DFT results

When the (11-20) surface of TaSiC2 (R3m) (6.4 Å film) is calculated with DFT (PBE), the ionization energy is 4.24 eV. When ScTaN2O (Cmmm) is calculated with DFT (PBE) (remark: doubtful), the hole mass (harmonic mean over directions) is 0.668 m_e. When a neutral missing C atom (VC) (site 1 of 4) in NbSi$_3$C$_4$ (P3m1, no. 156) (32-atom cell) is calculated with DFT (PBE), the density of states within about 0.4 eV of the Fermi level is 0.306 states/eV per atom. We ran DFT (PBE) on a (11-20) slab of AlGa$_2$InAs$_4$ (R3m, no. 160) (10.3 Å film) and found that its mean distance to the nearest neighbour is 2.496 Å, its distance between the film's outermost nuclei is 9.266 Å and its shortest distance between two atoms is 2.445 Å. We ran DFT (PBE) on NbTiPb$_2$O$_6$ (P4/mmm, no. 123) (remark: doubtful: the average over energy may be far from the value at the Fermi level itself, and can even change the other way) and found that its density of states within about 0.4 eV of the Fermi level is 0.242 states/eV per atom. When Zr$_3$CN$_2$ (P6$_3$22, no. 182) is calculated with DFT-LDA (remark: doubtful: it includes the strain energy of another functional's geometry), the formation energy is -1.83 eV/atom. When NiCo$_2$Fe$_3$ (P4/mmm, no. 123) is calculated with DFT (PBEsol), the density of states within about 0.2 eV of the Fermi level is 1.037 states/eV per atom, the spin polarisation near the Fermi level is -72.64 % and the largest spin moment on one atom is 2.728 μB. When a neutral Sn antisite on the Si site (SnSi) (next to 4 Si) in ordered Sn$_{0.25}$Si$_{0.75}$ (P-4m2, no. 115) (32-atom cell, Si-rich) is calculated with MACE-MPA-0 (machine-learned potential), the formation energy is -0.29 eV. When a (11-20) slab of Ni$_3$N (P6$_3$22, no. 182) (6.9 Å film) is calculated with DFT (PBE), the calculated band gap is 0.00 eV. We ran DFT (PBE) on the (11-20) surface of K2ClBr (R-3m) (4.5 Å film) and found that its electron affinity is 1.55 eV. When a sheet of Bi2Sb2SeTe5 (C2/m) (2 layers) is calculated with r2SCAN+D3(BJ), the mean distance to the nearest neighbour is 3.020 Å, the height between the outermost atoms is 17.89 Å and the mean spacing of the layers is 10.40 Å. When a two-dimensional crystal of SnTiSe$_4$ (P2/m, no. 10) (2 layers) is calculated with PBE+D3(BJ), the cleavage energy is 0.43 J/m2. When Al$_3$Co$_3$TaTi (P-4m2, no. 115) is calculated with DFT-LDA, the density of states within about 0.4 eV of the Fermi level is 1.050 states/eV per atom and the largest spin moment on one atom is 0.005 μB. We ran SCAN on a (11-20) slab of MgGeN$_2$ (P3m1, no. 156) (8.0 Å film) and found that its electron affinity is 4.10 eV. When AlInS$_3$ (Cm, no. 8) is calculated with PBE+D3(BJ), the formation energy is -0.85 eV/atom. When AlGa$_5$N$_6$ (R3, no. 146) is calculated with PET-OMat-S (machine-learned potential), the bulk modulus is 172 GPa. We ran MACE-MPA-0+D3(BJ) (machine-learned potential) on a neutral native Sn interstitial ($\mathrm{Sn_{i}}$) in Pt$_2$SnS$_3$Se$_3$ (P3m1, no. 156) (36-atom cell, from the pure elements) and found that its formation energy is 0.45 eV. When a neutral missing O atom (VO) in a sheet of H$_2$CdO$_2$ (35-atom cell) is calculated with PBE0@PBE, the calculated widest gap near the Fermi level is 4.587 eV and the calculated gap between filled and empty levels is 4.587 eV. When a neutral missing Ga atom (VGa) (site 3 of 4) in AlGa$_4$InP$_6$ (P1, no. 1) (24-atom cell) is calculated with PW91 (remark: doubtful), the net spin moment of the cell is 0.214 μB and the largest spin moment on one atom is 0.032 μB. We ran PET-OMat-S+D3(BJ) (machine-learned potential) on a two-dimensional crystal of Cd$_3$Br$_4$Cl$_2$ (P-1, no. 2) (1 layer) and found that its cleavage energy is 0.19 J/m2. Experiment gives ZnGaInO4 (R-3m) a band gap of 3.27 eV (powder, optical gap). We ran DFT (PBEsol) on ZnGaInO$_4$ (R3m, no. 160) and found that its calculated widest gap near the Fermi level is 1.213 eV and its calculated gap between filled and empty levels is 1.213 eV. We ran r2SCAN+D3(BJ) on a two-dimensional crystal of beta-InSe (1 layer) and found that its ionization energy is 6.24 eV. When AgAl$_3$ (Pm-3m, no. 221) is calculated with MACE-MPA-0 (machine-learned potential), the elastic Debye temperature is 203.6 K. When a (100) slab of ordered In$_{0.6}$Al$_{0.4}$As (Imm2, no. 44) (4.2 Å film) is calculated with PBE+D3, the ionization energy is 5.25 eV.